With r²SCAN+rVV10, we obtain for Si4C3Ge (P3m1, no. 156) (remark: doubtful: it includes the strain energy of another functional's geometry) a formation energy of 0.03 eV/atom.

Calculations on zinc-blende BP with GW (G0W0@PBE) yield a theoretical smallest direct gap of 4.286 eV. In experiments on BP (F-43m), the smallest direct gap is 4.25 eV (film, photo- and electroreflectance).

With PBEsol+D3, we obtain for tetragonal SiS2 (I-42d, no. 122) a theoretical band gap of 2.36 eV.

Calculations on an atomically thin sheet of HfPtS4 with r2SCAN meta-GGA yield an electron affinity of 5.29 eV.

Calculations on InTe (C2/m, no. 12) with PBE+D3(BJ) yield a lowest optical phonon at the zone centre (negative if imaginary) of 41.98 cm⁻¹.

Calculations on HfZrW2Re2 (Imm2, no. 44) with GGA-PBEsol yield a density of states within about 0.2 eV of the Fermi level of 0.639 states/eV per atom.

Calculations on Mg3SbBi (P3m1, no. 156) ((0001) plane strained biaxially by -1.6%) with GGA-PBE yield a theoretical band gap of 0.24 eV.

Calculations on MgZnO2 (P3m1, no. 156) (P3m1 ordering, 50% unlike pairs) with GGA-PBEsol yield a volume of 11.8 Å³/atom.

Calculations on SnPbSTe (Pmn21) (-1% biaxial strain in the (010) plane) with rev-vdW-DF2 yield a lattice constant a of 4.288 Å, a lattice constant b of 12.03 Å, a lattice constant c of 4.500 Å, a density of 6.946 g/cm³, a mean distance to the nearest neighbour of 2.840 Å and a shortest distance from Pb to its first shell of neighbours of 2.705 Å.

Calculations on ZrPtSe4 (P-3m1) (-1% uniaxial strain along [11-20]) with PBE+D3(BJ) yield a density of states within about 0.2 eV of the Fermi level of 0.175 states/eV per atom, an energy relative to the unstrained cell of 0.827 meV/atom and a uniaxial stress, positive in tension of -1.162 GPa.

With GFN1-xTB (tight binding), we obtain for Si2CN4 (Aea2, no. 41) (+2.4% equibiaxial strain in (001), other strain components zero) an energy relative to the unstrained cell of 19.10 meV/atom and a mean in-plane stress, positive in tension of 8.506 GPa.

With MACE-MPA-0 (machine-learned potential), we obtain for Sn2GeSi (Pmm2, no. 25) (-1% [001] uniaxial strain) an energy relative to the unstrained cell of 0.299 meV/atom and a uniaxial stress, positive in tension of -0.345 GPa.

With PET-MAD-S 1.6 (machine-learned potential), we obtain for Ba3SrTa2O9 (P-3m1, no. 164) ((11-20) plane strained biaxially by +0.8%) a volume of 15.7 Å³/atom. In experiments on unstrained Ba3SrTa2O9 (P63/mmc), the volume is 16.34 Å³/atom (diffraction).

With GGA-PBEsol, we obtain for LuNi2B2C (I4/mmm, no. 139) (remark: doubtful: the average over energy may be far from the value at the Fermi level itself, and can even change the other way) a density of states within about 0.2 eV of the Fermi level of 0.488 states/eV per atom.

Calculations on WMoS4 (P-3m1, no. 164) ((0001) plane strained biaxially by -1%) with CHGNet 0.3.0+D3(BJ) (machine-learned potential) yield an energy relative to the unstrained cell of 2.898 meV/atom and a mean in-plane stress, positive in tension of -2.432 GPa.

With GGA-PBEsol, we obtain for purple plague (AuAl2) (Fm-3m) (+0.8% uniaxial strain along [001]) a density of states within about 0.2 eV of the Fermi level of 0.301 states/eV per atom, a mean Fermi velocity of 11.02 10⁵ m/s, an energy relative to the unstrained cell of 0.253 meV/atom and a uniaxial stress, positive in tension of 0.583 GPa.

With PET-OMAD-S (machine-learned potential), we obtain for Y6InAlN8 (P-42m) an elastic constant C44 of 44.33 GPa, a Poisson's ratio (Hill average) of 0.376, a longitudinal speed of sound in a polycrystal of 5.789 km/s, a transverse speed of sound in a polycrystal of 2.579 km/s and an elastic Debye temperature of 340.4 K.

With HSE06@PBE, we obtain for HfSnS4 (P-3m1, no. 164) (-0.5% [11-20] uniaxial strain) a theoretical band gap of 1.81 eV.

With PET-OMat-S (machine-learned potential), we obtain for HfVN2 (P-6m2) a formation energy of -1.30 eV/atom.

Calculations on Zn2Al2O5 (P63/mmc, no. 194) with GGA-PBE yield a formation energy of -2.23 eV/atom.

Calculations on Rb4PtPdC4 (P-3m1, no. 164) (+3% equibiaxial strain in (0001), other strain components zero) with r²SCAN+rVV10 yield a theoretical smallest direct gap of 1.308 eV.

Calculations on LiCl (P63mc) with PBE0@PBE yield a theoretical band gap of 7.96 eV. As measured, LiCl (NaCl structure, Fm-3m) has a band gap of 9.5 eV (approximate value).

With PBE+D3(BJ), we obtain for AuSbS2 (P4mm, no. 99) (+2.4% axial strain along [110] at fixed cross-section) (remark: doubtful) an energy relative to the unstrained cell of 5.993 meV/atom.

With GGA-PBEsol, we obtain for an atomically thin sheet of GeBiSbSe4 (remark: doubtful) an electron affinity of 5.60 eV.

With vdW-DF-cx, we obtain for ScBN2 (P-6m2, no. 187) a volume of 13.3 Å³/atom.

With DFT-LDA, we obtain for Lu2GaYO6 (P-6m2) a volume of 13.0 Å³/atom.

Calculations on La3Sc2N5 (C2/m, no. 12) (at 3 GPa) with GGA-PBEsol yield a longest distance from Sc to its first shell of neighbours of 2.597 Å and a change in volume of -2.123 %.

Calculations on SrMnTiSe4 (Imma, no. 74) ((001) plane strained biaxially by +1.5%) with GGA-PBEsol yield a lattice constant a of 7.812 Å, a lattice constant b of 8.028 Å, a lattice constant c of 11.34 Å, a density of 4.730 g/cm³, a mean distance to the nearest neighbour of 2.567 Å and a shortest distance from Ti to its first shell of neighbours of 2.532 Å.

With GGA-PBE, we obtain for NbRh (Pmma, no. 51) (under +3% shear between [010] and [100]) a density of states within about 0.2 eV of the Fermi level of 1.023 states/eV per atom and a mean Fermi velocity of 3.951 10⁵ m/s.

With GGA-PBEsol, we obtain for HfZrTiO6 (P3m1, no. 156) a formation energy of -3.34 eV/atom.

With HSEsol, we obtain for PbAl2TiO6 (P4/mmm) (on the lattice of PbAl2HfO6) a theoretical band gap of 1.21 eV.

Calculations on NiPtAsI (P3m1, no. 156) (at 6 GPa) with MACE-MPA-0 (machine-learned potential) (remark: doubtful: it relaxed to a cell whose proportions differ from the given one's by over 8%) yield a volume of 18.7 Å³/atom.